First-principles data

* cubic trilithium phosphide (Li3P) (No. 225), compare: structure: LDA V_0 (LDA) 12.20 A^3/atom, E_form calculated within the LDA -0.746 eV atom⁻¹ [measured: Li3P (P63/mmc): volume = 14.63 Å³/atom (167 K, diffraction)]
* orthorhombic GeRuSe (No. 61): r2SCAN+rVV10 calculated E_g 0.00 eV
* tetragonal Ni2PtBe2 (No. 129), (0 0 1) slab, spin polarization neglected: PBE surface energy per unit area 1.63 J/m^2
* rhombohedral NbIO6 (No. 148), (11-20) slab: HSE06, with the vacuum from r2SCAN+rVV10 ionisation potential at the HSE06 level 9.34 eV, EA (HSE06, most stable surface) 6.12 eV